First-principles data

We ran r2SCAN+rVV10 on H₂CoO₂ (space group C2/m, no. 12) and found that its max. atomic spin moment ms is 2.583 μB.
When a neutral vacancy on the phosphorus sublattice (V_P) (next to 1 Al and 3 Ga) in ordered Ga₀.₅Al₀.₅P (space group P3m1, no. 156) (cell size N_atoms = 36) is calculated with PBE0, the max. atomic spin moment ms is 0.156 μB.
When the (001) surface of GdScO3 (space group Pnma) (8.2 Å film) is calculated with PBEsol, the max. atomic spin moment ms is 6.800 μB.
When the MnKS₂(001) surface (space group C2/c, no. 15) (7.3 Å thick film) is calculated with PBE, the max. atomic spin moment ms is 2.934 μB.
When the MnSr₂O₄(001) surface (space group I4/mmm, no. 139) (18.8 Å thick film) is calculated with AM05 (remark: not the ground state), the max. atomic spin moment ms is 2.640 μB.
When the CoFe₂O₃(001) surface (space group I4/mmm, no. 139) (19.0 Å thick film) is calculated with PBEsol, the max. atomic spin moment ms is 3.677 μB.
We ran PBE on calcite-type MnCO₃ and found that its max. atomic spin moment ms is 4.194 μB. In the lab, MnCO3 (R-3c) shows an ordered moment of 5 μB (calcite, for Mn).
We ran revPBE on ilmenite-type SnMnO₃ and found that its max. atomic spin moment ms is 4.550 μB.
We ran MS2 on H4CoO2Cl2 (space group C2/m) and found that its max. atomic spin moment ms is 2.584 μB. In experiments on H4CoO2Cl2 (C2/m), the ordered moment is 3.3 μB (single crystal, for Co, neutron diffraction).
We ran r²SCAN on a neutral nitrogen self-interstitial (Nᵢ) in cubic AlN (space group F4̄3m, no. 216) (cell size N_atoms = 54) and found that its max. atomic spin moment ms is 0.485 μB.
When Ga3FeO6 (space group R3) is calculated with SCAN, the max. atomic spin moment ms is 4.125 μB.
We ran r²SCAN on FeCaSi₂O₆ (space group C2/c, no. 15) and found that its max. atomic spin moment ms is 3.662 μB.
We ran LDA on N substituting for S (site 1 of 3) in Sn2PtS6 (space group P-3m1) (1 in 24) and found that its max. atomic spin moment ms is 0.277 μB.
When the FeCeSi(100) surface (space group P4/nmm, no. 129) (4.0 Å thick film) is calculated with PBEsol, the max. atomic spin moment ms is 0.000 μB.
We ran PBE on Mn3Sn (space group P63/mmc) and found that its max. atomic spin moment ms is 1.580 μB. As measured, it has an ordered moment of 3 μB (for Mn, by neutron diffraction).
When the NbRuSr₂O₆(100) surface (space group I4/m, no. 87) (5.6 Å thick film) is calculated with PBEsol, the max. atomic spin moment ms is 0.468 μB.